First-principles data

Within GGA-PBEsol, Ni2Cu5 (space group #12) (+3.6% equibiaxial strain in (001)) is found to have a cell volume per atom of 11 Å³ per atom.
cubic BaTiO3 (space group Pm-3m) (-2.4% biaxial strain in the (001) plane) was studied in rigid-ion Morse (force field), where its cell volume per atom equals 13 Å³ per atom. In the lab, unstrained BaTiO3 (Pm-3m) shows a volume of 12.86 Å³/atom (diffraction).
Ca2TiSnO6 (space group #123) (under an applied pressure of 12 GPa) was studied in PET-OMat-S (machine-learned potential), where its cell volume per atom equals 12 Å³ per atom.
Within PET-OMAD-S (machine-learned potential), TaSbO5 (space group #107) is found to have a cell volume per atom of 18 Å³ per atom.
Within MACE-MPA-0 (machine-learned potential), H2FeSeO5 (space group #15) is found to have a cell volume per atom of 12 Å³ per atom.
CsAu (space group Pm-3m) (-0.75% uniaxial strain along [111]) was studied in optB88-vdW, where its cell volume per atom equals 37 Å³ per atom. In the lab, unstrained CsAu (Pm-3m) shows a volume of 38.60 Å³/atom (293 K, diffraction).
ordered Zr0.5Ti0.5Si2 (space group #12) was studied in r2SCAN meta-GGA, where its cell volume per atom equals 16 Å³ per atom.
In2S3 (space group #141) (-0.5% equibiaxial strain in (001)) was studied in DFT-LDA, where its cell volume per atom equals 23 Å³ per atom. In the lab, unstrained In2S3 (I41/amd) shows a volume of 23.49 Å³/atom (293 K, diffraction).
Within PET-OMat-S (machine-learned potential), Cu2TlSe2 (space group #139) (+1.5% strain applied along the [100] axis) is found to have a cell volume per atom of 22 Å³ per atom.
Within r2SCAN meta-GGA, MgCdZnO3 (space group Cm) (+1% biaxial strain in the (001) plane) is found to have a cell volume per atom of 13 Å³ per atom.
Within PET-OMAD-S+D3(BJ) (machine-learned potential), ordered WS0.25Se1.75 (space group #156) is found to have a cell volume per atom of 19 Å³ per atom.
Within GGA-PBE, TiTaMo4 (space group #10) (-0.75% equibiaxial strain in (001)) is found to have a cell volume per atom of 16 Å³ per atom.
Within rev-vdW-DF2, ordered GeS0.5Se0.25Te0.25 (space group #6) (-1% equibiaxial strain in (001)) is found to have a cell volume per atom of 23 Å³ per atom.
Within PBE+D3(BJ), GaIn3N4 (space group P-43m) is found to have a cell volume per atom of 15 Å³ per atom.
Within GGA-PBE, zinc-blende HfC is found to have a cell volume per atom of 16 Å³ per atom.
Within DFT-LDA, ScN (space group P63/mmc) is found to have a cell volume per atom of 13 Å³ per atom. Experimentally, ScN (Fm-3m) has a volume of 10.94 Å³/atom (diffraction).